[AM05] monoclinic PbSnAg2Br6 in Cm: volume per atom = 36 Å³ per atom
[HSE06+D3(BJ)] trigonal HfO2 in P-3m1: volume per atom = 14 Å³ per atom [experiment: HfO2 (P21/c): volume = 11.53 Å³/atom (diffraction)]
[PET-OMat-S (machine-learned potential)] orthorhombic Zn2BeSe3 in Imm2: volume per atom = 21 Å³ per atom
[r2SCAN+SOC] tetragonal RuO2 in P42/mnm: volume per atom = 10 Å³ per atom [experiment: volume = 10.46 Å³/atom (diffraction)]